Q: What does PBEsol give for CaAl2Si2-type BaCd₂As₂?
A: The V/N is 26.7 Å3/atom.

Q: What does PBE give for Ti₂AlC MAX phase (biaxial ε_∥ = -1.5%, (0001) plane)?
A: The V/N is 13.7 Å3/atom.

Q: What does MACE-MPA-0 (machine-learned potential) give for tetragonal TiSiC₂ in P4̄m2 (biaxial ε_∥ = -3%, (110) plane)?
A: The V/N is 11.6 Å3/atom.

Task: estimate the optB88-vdW result for tetragonal ordered Mg₀.₅Zn₀.₅S in P4̄m2.
Answer: V/N 22.0 Å3/atom

Task: estimate the PBEsol result for B2 YAu.
Answer: V/N 22.3 Å3/atom
In the lab, YAu (Pm-3m) shows a volume of 22.54 Å³/atom (diffraction).

Task: estimate the rev-vdW-DF2 result for orthorhombic boron monophosphide (BP) in Fmm2.
Answer: V/N 16.5 Å3/atom
Experimentally, BP (F-43m) has a volume of 11.68 Å³/atom (diffraction).

Task: estimate the r2SCAN result for B2AsSb in P-4m2.
Answer: V/N 15.9 Å3/atom

Q: What does LDA give for trigonal CaZn₂Sb₂ (calcium zinc antimonide) in P3̄m1 (biaxial ε_∥ = -1.5%, (0001) plane)?
A: The V/N is 23.6 Å3/atom.
Measurements on unstrained CaZn2Sb2 (P-3m1) find a volume of 25.50 Å³/atom (diffraction).

Q: What does PBEsol give for BN in F-43m (at 16 GPa)?
A: The V/N is 5.6 Å3/atom.
Experimentally, BN (F-43m) at ambient pressure has a volume of 5.91 Å³/atom (diffraction).

Q: What does PBEsol give for rock-salt strontium monoxide (biaxial ε_∥ = -1%, (001) plane)?
A: The V/N is 16.6 Å3/atom.
Measurements on unstrained SrO (Fm-3m) find a volume of 17.19 Å³/atom (298 K, diffraction).

Task: estimate the r2SCAN result for tetragonal SrNi₂As₂ (strontium nickel arsenide) in I4/mmm (remark: doubtful: it relaxed to a cell whose proportions differ from the given one's by over 8%).
Answer: V/N 18.3 Å3/atom

Q: What does r2SCAN give for trigonal V₃MoAl₂N₂ (vanadium molybdenum aluminum nitride) in P3m1?
A: The V/N is 11.8 Å3/atom.

Q: What does PBEsol give for GaYN2 in P-4m2?
A: The V/N is 14.4 Å3/atom.

Q: What does PBEsol give for CdO in Fm-3m (+2.4% uniaxial strain along [111])?
A: The V/N is 13.0 Å3/atom.
Measurements on unstrained CdO (Fm-3m) find a volume of 12.95 Å³/atom (diffraction).

Task: estimate the rigid-ion Morse (force field) result for cubic dimagnesium silicate (Mg₂SiO₄) in Fd3̄m (at 2.5 GPa).
Answer: V/N 9.6 Å3/atom
As measured, Mg2SiO4 (Fd-3m) at ambient pressure has a volume of 9.36 Å³/atom (diffraction).

Task: estimate the WC result for B1 strontium monoselenide.
Answer: V/N 29.8 Å3/atom
Measurements on it find a volume of 30.23 Å³/atom (diffraction).

Task: estimate the SCAN result for rhombohedral Ba₂LaTaO₆ (barium lanthanum tantalum oxide) in R3̄.
Answer: V/N 16.1 Å3/atom

Q: What does PET-MAD-S 1.6+D3(BJ) (machine-learned potential) give for rhombohedral ZrSiC₂ in R3m (at 5 GPa)?
A: The V/N is 12.9 Å3/atom.

Q: What does PET-OMAD-S (machine-learned potential) give for cubic columbium (Nb) in Im3̄m (at 4 GPa)?
A: The V/N is 17.1 Å3/atom.
As measured, Nb (Im-3m) at ambient pressure has a volume of 17.98 Å³/atom (diffraction).

Q: What does PBE give for cubic yttrium(III) phosphide (YP) in Fm3̄m?
A: The V/N is 22.7 Å3/atom.
Measurements on it find a volume of 22.57 Å³/atom (diffraction).

Task: estimate the SevenNet-l3i5 (machine-learned potential) result for trigonal HfNbC₂ (hafnium niobium carbide) in P3̄m1.
Answer: V/N 12.6 Å3/atom

Q: What does PBEsol give for rock-salt NaF in Fm-3m?
A: The V/N is 12.5 Å3/atom.
In the lab, NaF (Fm-3m) shows a volume of 12.44 Å³/atom (303 K, diffraction).

Q: What does r2SCAN give for tetragonal ZrNbCN in I4₁md?
A: The V/N is 11.8 Å3/atom.

Q: What does optB86b-vdW give for B2NAs in P-4m2 (+2% biaxial strain in the (001) plane)?
A: The V/N is 9.9 Å3/atom.

Q: What does LDA give for B2 ScCu in Pm3̄m?
A: The V/N is 15.9 Å3/atom.
Measurements on ScCu (Pm-3m) find a volume of 17.26 Å³/atom (diffraction).

Q: What does LDA give for tetragonal ordered InP₀.₅As₀.₅ in P4̄m2?
A: The V/N is 25.9 Å3/atom.

Task: estimate the PBEsol result for cubic diberyllium carbide (Be₂C) in Fm3̄m (biaxial ε_∥ = +3%, (001) plane).
Answer: V/N 7.1 Å3/atom
Experimentally, unstrained Be2C (Fm-3m) has a volume of 6.77 Å³/atom (diffraction).

Task: estimate the MACE-MPA-0 (machine-learned potential) result for trigonal ScYAlN₃ (scandium yttrium aluminum nitride) in P3m1.
Answer: V/N 11.6 Å3/atom

Task: estimate the r2SCAN result for tetragonal CaRu₂P₂ (calcium ruthenium phosphide) in I4/mmm.
Answer: V/N 16.1 Å3/atom

Q: What does PBEsol give for hexagonal tantalum(III) nitride (TaN) in P6₃/mmc?
A: The V/N is 10.5 Å3/atom.
In the lab, it shows a volume of 9.89 Å³/atom (diffraction).

Task: estimate the AM05 result for zinc-blende ZnS in F-43m (at 1.5 GPa).
Answer: V/N 19.3 Å3/atom
Measurements on ZnS (F-43m) at ambient pressure find a volume of 19.84 Å³/atom (diffraction).

Q: What does RPBE give for CsCl-type RuGa?
A: The V/N is 14.2 Å3/atom.
Measurements on it find a volume of 13.64 Å³/atom (diffraction).